* CaZn₂P₂(11-20) (P-3m1, no. 164), 6.0 Å film: PET-OMAD-S (machine-learned potential) γ_surf 0.89 J/m^2
* LiAgTa2O6 (R32): PBEsol orientationally averaged effective hole mass (harmonic average) 1.859 m_0, arithmetic mean of the Voigt and Reuss shear moduli 72.40 GPa, Young's modulus (Voigt–Reuss–Hill average) 189.6 GPa, highest Γ-point phonon frequency of the simulation cell 903.0 cm^-1, VRH Poisson's ratio 0.309, speed of sound (longitudinal, polycrystalline) 5.601 km/s
* AgBiS₂ (R-3m, no. 166): HSE06 calculated energy band gap 1.02 eV; vs measured: AgBiS2 (alloy, Fm-3m): band gap = 0.79 eV (photothermal deflection spectroscopy)
* baddeleyite-type TiO₂ (P2₁/c, no. 14): r²SCAN formation energy -3.33 eV per atom; vs measured: TiO2 (rutile, P42/mnm): formation enthalpy = -945 kJ/mol (298 K)
* In₂Ga₂N₃As (Cm, no. 8): PET-OMAD-S (machine-learned potential) speed of sound (longitudinal, polycrystalline) 4.943 km/s, S-wave velocity of the polycrystalline material 2.483 km/s, Debye temperature from elastic wave velocities 329.9 K
* In₃GaTe₂Se₂ (Cm, no. 8): PET-OMat-S+D3(BJ) (machine-learned potential) compression modulus 24 GPa
* chalcopyrite CuInSe₂: HSE06 calculated energy band gap 0.77 eV; vs measured: band gap = 1.04 eV (298 K)
* AlIn₂GaO₆ (R3, no. 146): r²SCAN (remark: doubtful) orientationally averaged effective hole mass (harmonic average) 1.892 m_0